First-principles data

According to MACE-MPA-0 (machine-learned potential), cubic GeNiSi (No. 216) has a volume of 15 Å³ per atom. According to spline MEAM (force field), body-centered cubic Mo (at 4 GPa) has a volume of 16 Å³ per atom. In experiments on Mo (Im-3m) at ambient pressure, the volume is 15.59 Å³/atom (diffraction). According to optB88-vdW, cubic Ni₂CoSn (No. 225) has a volume of 13 Å³ per atom. At the r²SCAN level, hexagonal CoAl (No. 194) (spins ferromagnetic) (remark: doubtful) shows a volume of 12 Å³ per atom. At the PET-OMat-S (machine-learned potential) level, orthorhombic VGeSi (No. 22) shows a volume of 14 Å³ per atom. According to AM05, matlockite-type BaFCl (No. 129) has a volume of 23 Å³ per atom. As measured, it has a volume of 23.56 Å³/atom (diffraction). At the GGA-PBE level, SnSi2O6 (C222) shows a volume of 17 Å³ per atom. According to GGA-PBEsol, trigonal LiCrS₂ (No. 164) has a volume of 15 Å³ per atom. In experiments on it, the volume is 15.57 Å³/atom (diffraction). At the GGA-PBE level, tetragonal TiTaN₂ (No. 123) shows a volume of 10 Å³ per atom. According to r2SCAN+rVV10, Ge3Si11 (Imm2) (at 3 GPa) has a volume of 20 Å³ per atom. According to GGA-PBEsol, trigonal ordered CoNi₃Si₁.₅Ge₀.₅ (No. 156) (at 15 GPa) has a volume of 10 Å³ per atom. At the GGA-PBEsol level, LaInN2 (P4/mmm) shows a volume of 16 Å³ per atom.